DFT results

## TaRuPb2O6 (P4/mmm, No. 123)
HSE06 results
total magnetic moment per atom: 0.1 μB/atom

## VMoCo8 (P4/m)
r²SCAN results
remark: doubtful
total magnetic moment per atom: 1.2 μB/atom

## CrNa3I6 (P-31c, No. 163)
PBE0 results
total magnetic moment per atom: 0.3 μB/atom

## Au5MnSb (P4/mmm, No. 123)
LDA results
total magnetic moment per atom: 0.6 μB/atom

## Np4O4IBr3 (I4mm, No. 107)
MVS results
total magnetic moment per atom: 1.3 μB/atom

## USSe (Pnma), +1% uniaxial strain along [100]
MVS results
remark: doubtful: the cells may be in different spin or electronic states, so their differences needn't come from the stated change
total magnetic moment per atom: 0.7 μB/atom
experiment: unstrained USSe (Pnma): saturation moment per atom 0.3633 μB (2 K, SQUID magnetometry)

## MnFe5CoGe (P2/m), +2% biaxial strain in the (100) plane
HSE06 results
total magnetic moment per atom: 2.5 μB/atom

## Li3NpO4 (Fmmm)
PBEsol+SOC results
total magnetic moment per atom: 0.2 μB/atom